| compound | space group | case | functional | result | measured |
|---|---|---|---|---|---|
| Mg3P2 | P-3m1 | - | DFT-r2SCAN | cell volume per atom 19 Å³/atom | Mg3P2 (Pn-3m): volume 20.75 Å³/atom (diffraction) |
| Ir2PtNi | Pmmm, #47 | - | PBEsol+DMFT | largest lasting magnetic moment of any d shell in the paramagnetic regime 0.155 μ_B; largest instantaneous d-shell magnetic moment 1.063 μ_B; quasiparticle mass renormalisation 1.178 | - |
| Ca3MgSe4 | Pm-3m, #221 | - | DFT-PBEsol | extraordinary minus ordinary refractive index 0.000 | - |
| Sr3Sc2O5Se | P4/mmm, #123 | - | r2SCAN+D3(BJ)-ATM | average electron effective mass 0.55 mₑ | - |
| ordered InP0.8Sb0.2 | Imm2, #44 | - | DFT-PBEsol | θ_D^el 266.3 K | - |
| TaW4Ru | Cmm2, #35 | - | SCAN | density of states within about 0.2 eV of the Fermi energy 0.793 states/eV per atom | - |
| SnB2TiO6 | R-3, #148 | - | MACE-MPA-0 (machine-learned potential) | cell volume per atom 11 Å³/atom | - |
| zinc-blende AlAs | F-43m | +2% biaxial strain in the (111) plane | DFT-PBEsol | strain-induced change in total energy 8.599 meV/atom; ⟨σ_∥⟩ (tension positive) 2.966 GPa | - |